MoNi (R-3m, #166) by EAM (force field) (remark: without LO-TO splitting) → highest zone-center phonon frequency 242 cm-1
t-HfO2, -3.6% (001) biaxial strain by DFT (PBEsol) (remark: without LO-TO splitting) → highest zone-center phonon frequency 750 cm-1; vs observed: unstrained HfO2 (monoclinic, P21/c): highest zone-centre phonon = 774 cm⁻¹ (highest Raman-active mode, Raman spectroscopy)
WPCl (P-6m2) by DFT-LDA (remark: without LO-TO splitting) → highest zone-center phonon frequency 351 cm-1
Al2CS (P3m1, #156) by PET-OMAD-S (machine-learned potential) (remark: without LO-TO splitting) → highest zone-center phonon frequency 724 cm-1
rock-salt SiC, +3% biaxial strain in (001), no Poisson relaxation by PET-MAD-S 1.6 (machine-learned potential) (remark: without LO-TO splitting) → highest zone-center phonon frequency 429 cm-1; vs observed: unstrained SiC (3-layer polytype, F-43m): highest zone-centre phonon = 795 cm⁻¹ (Raman)
RuNiGe2 (P2_1, #4) by MACE-MPA-0 (machine-learned potential) (remark: without LO-TO splitting) → highest zone-center phonon frequency 250 cm-1
Sn3S5Se (Cm) by PET-OMat-S+D3(BJ) (machine-learned potential) (remark: without LO-TO splitting) → highest zone-center phonon frequency 327 cm-1
AgAl (P-6m2, #187) by r2SCAN meta-GGA (remark: without LO-TO splitting) → highest zone-center phonon frequency 260 cm-1
TiNbCo4 (F-43m, #216) by SevenNet-l3i5 (machine-learned potential) (remark: without LO-TO splitting) → highest zone-center phonon frequency 321 cm-1
NaBeSb (P63/mmc), -2.4% biaxial strain in the (0001) plane by SevenNet-0+D3(BJ) (machine-learned potential) (remark: without LO-TO splitting) → highest zone-center phonon frequency 423 cm-1
SbAlP2 (R3m, #160) by PET-OMAD-S (machine-learned potential) (remark: without LO-TO splitting) → highest zone-center phonon frequency 474 cm-1
Hg2STe (P3m1, #156), +0.5% (0001) biaxial strain by PET-OMat-S (machine-learned potential) (remark: without LO-TO splitting) → highest zone-center phonon frequency 218 cm-1
Ge3C (P3m1, #156) by DFT (PBE) (remark: without LO-TO splitting) → highest zone-center phonon frequency 595 cm-1
SrZnAsF (P4/nmm, #129), constrained to the SrZnPF lattice by DFT (PBEsol) (remark: without LO-TO splitting) → highest zone-center phonon frequency 317 cm-1
NbS2, 2D sheet, strained +3% along both in-plane axes by MACE-MPA-0 (machine-learned potential) (remark: without LO-TO splitting) → highest zone-center phonon frequency 340 cm-1
Pt4IrAl3 (P3m1, #156) by MACE-MPA-0 (machine-learned potential) (remark: without LO-TO splitting) → highest zone-center phonon frequency 369 cm-1